| Formula | Symmetry | Functional | Calculated band gap [eV] | measured |
|---|---|---|---|---|
| o-Zr3N4 | - | LDA | 0.96 | band gap 1.8 eV (optical absorption) |
| C8H4N2 | P21/c | TASK | 4.00 | - |
| La2Ni4ZnAl3 | P-4m2 | SCAN | 0.00 | - |
| HfZrMo4O16 | C2 | AM05 | 2.93 | - |
| Cs2MnF2Cl4 | I4/mmm | DD-RSH-CAM | 2.93 | - |
| Ti2Nb2IrCu | P4/mmm | PBEsol | 0.00 | - |
| AlS | P63/mmc | DSH | 2.52 | - |
| FePd7 | Fm-3m | HSE06 | 0.00 | - |